Computed values

Within hybrid DFT (HSE06), Al₂SiO₅ (C2/m) is found to have a theoretical direct band gap of 7.28 eV. Experiment gives Al2SiO5 (Pnma) a band gap of 9.1 eV (single crystal, XPS valence edge plus core-level electron energy loss onset).